HSE03 predicts that Cu2FeSnSe4 in I-42m, No. 121 (+1.5% biaxial strain in the (001) plane) has a net spin moment of 0.00 μB per atom.
PBEsol predicts that HfVTi2O8 in Cmm2, No. 35 (+1% biaxial strain in the (100) plane) has a net spin moment of 0.08 μB per atom.
LDA predicts that Ag2AlGaTe4 in I-4 has a ΔHf of -0.27 eV per atom.
PET-OMat-S (machine-learned potential) predicts that PtNi3GeSi3 in Pm, No. 6 has a ΔHf of -0.46 eV per atom.
SCAN gives LiAg2Ge in Fm-3m a near-Fermi-level density of states (DOS, window half-width ≈ 0.2 eV) of 0.229 states/eV per atom and a mean carrier speed at the Fermi energy of 11.21 10⁵ m/s.
PBEsol gives NaNbS3 in R3c a hole effective mass mh* harmonically averaged over directions of 0.811 mₑ.
r2SCANh predicts that CdF2 in P42/mnm, No. 136 has a calculated energy band gap of 4.56 eV. Experimentally, CdF2 (Fm-3m) has a band gap of 7.8 eV (an indirect gap, at an unstated temperature).
PBEsol gives MgZn2Te3 in P3m1, No. 156 (-1.6% biaxial strain in the (11-20) plane) an average volume per atom of 29.2 Å³ per atom.
PBE gives TaIr in P4/mmm, No. 123 an average volume per atom of 16.1 Å³ per atom. In experiments on TaIr (Pmma), the volume is 15.47 Å³/atom (diffraction).
TPSS predicts that YSc6N7 in C2/m, No. 12 (+1% biaxial strain in the (010) plane) has an average volume per atom of 12.1 Å³ per atom.
LAK gives Pb3HfZr2O9 in P3m1, No. 156 (+3% biaxial strain in the (0001) plane) an electron band mass of 0.40 mₑ.
RPBE gives Mn2Fe2PtNi5 in P4mm, No. 99 (+0.5% uniaxial strain along [001]) a near-Fermi-level density of states (DOS, window half-width ≈ 0.2 eV) of 0.977 states/eV per atom, a spin polarization near the Fermi level of -47.00 % and a max. atomic spin moment ms of 3.467 μ_B.
PET-OMAD-S (machine-learned potential) predicts that MoZr2C2N in P3m1, No. 156 has an isotropic shear modulus μ (Hill approximation) of 147.5 GPa, a Hill-averaged Young's modulus of 371.1 GPa, a single-crystal elastic constant C11 of 442.1 GPa, a single-crystal elastic constant C12 of 153.8 GPa, a single-crystal elastic constant C13 of 175.3 GPa and a single-crystal elastic constant C33 of 410.6 GPa.
optB88-vdW gives ordered Ba0.5Sr0.5ZrO3 in Fm-3m, No. 225 (+3.38% shear strain between [110] and [001]) a strain energy of 4.462 meV/atom and a τ of 2.857 GPa.
rSCAN gives Tl3AsSe2S in Cm, No. 8 (+2.25% biaxial strain in the (001) plane) an average volume per atom of 30.0 Å³ per atom.
PBEsol predicts that TaN in P63/mmc, No. 194 has a calculated energy band gap of 0.00 eV. Measurements on TaN (ε, hexagonal, P-62m) find a band gap of 0 eV (a metal, no gap).
PET-OMAD-S (machine-learned potential) gives α-GaPO4 in P3121 (-0.5% uniaxial strain along [11-20]) an average volume per atom of 12.9 Å³ per atom. Experimentally, unstrained GaPO4 (P3121) has a volume of 12.60 Å³/atom (173 K, diffraction).
PBE+D3(BJ) predicts that ZnSnO2 in Imma, No. 74 (remark: without LO-TO splitting) has an ω_max(Γ) of 540 cm⁻¹.
WC gives cubic AlF3 (-2% biaxial strain in the (001) plane) an average volume per atom of 11.5 Å³ per atom. When unstrained AlF3 (R-3c) is measured, the volume is 10.92 Å³/atom (diffraction).
LDA predicts that wurtzite ZnO in P63mc has a calculated energy band gap of 0.73 eV. In experiments on ZnO (P63mc), the band gap is 3.3 eV (adamantine, 300 K).
revPBE+D3(BJ) predicts that sinoite (Si2N2O) (remark: doubtful) has a hole effective mass mh* harmonically averaged over directions of 3.463 mₑ.
PBEsol gives ordered Sc0.5In0.25Al0.25N in I-4m2, No. 119 (-0.8% biaxial strain in the (100) plane) a c-axis length of 8.674 Å, a crystal density of 5.500 g/cm^3, a mean nearest-neighbour distance of 2.114 Å, a smallest first-neighbour distance of indium of 2.220 Å, a d_max from In to its first coordination shell of 2.258 Å and an out-of-plane strain normal to (100) of 0.650 %.
PBEsol gives ordered Hf0.5Ti0.5O2 in R-3m, No. 166 a ΔHf of -3.21 eV per atom. When HfTiO4 (orthorhombic alpha-PbO2 type, disordered, Pbcn) is measured, the formation enthalpy is -2034 kJ/mol, or -3.513 eV/atom (powder, 298 K, oxide-melt solution calorimetry with tabulated oxide enthalpies).
PBE predicts that ZrSn3S8 in R-3m, No. 166 (-1% uniaxial strain along [0001]) has a hole effective mass mh* harmonically averaged over directions of 0.976 mₑ, a strain energy of 0.600 meV/atom and a stress along the uniaxial loading direction (positive for tension) of -0.709 GPa.
PBE predicts that beta-K2CO3 in C2/c (+1% uniaxial strain along [010]) has an average volume per atom of 16.6 Å³ per atom. In the lab, unstrained K2CO3 (P21/c) shows a volume of 15.71 Å³/atom (diffraction).
PBE gives ordered CoGe0.5Si0.5 in P21, No. 4 (+1.5% shear strain between [001] and [010]) a mean nearest-neighbour distance of 2.343 Å, a smallest first-neighbour distance of cobalt of 2.317 Å and a d_max from Co to its first coordination shell of 2.847 Å.
GW (G₀W₀@PBE) predicts that rock salt PbTe has a calculated Eg (direct) of 0.948 eV. Experimentally, it has a smallest direct gap of 0.32 eV (rocksalt, 300 K).
r²SCAN gives ZrAl in P4/mmm, No. 123 an average volume per atom of 19.2 Å³ per atom.
r²SCAN gives AlNO4 in P3121, No. 152 a ΔHf of -1.11 eV per atom.
PBE gives NiPb2 in Pnnm, No. 58 a crystal density of 10.73 g/cm^3, a mean nearest-neighbour distance of 2.642 Å, a c-axis length of 3.640 Å and an average distance from the Pb site to its 4 nearest neighbors of 2.881 Å.
RPBE gives cubic AlAs (-1.5% uniaxial strain along [111]) (remark: doubtful: the result may have an error that comes from the set-up or the analysis) an electron band mass of 0.32 mₑ. Experimentally, unstrained AlAs (F-43m) has an electron mass of 0.71 m_e (low temperature).
PBE predicts that Li3Pb in Fm-3m has a single-crystal elastic constant C44 of 31.80 GPa and a Poisson's ratio from the Hill-averaged bulk and shear moduli of 0.231.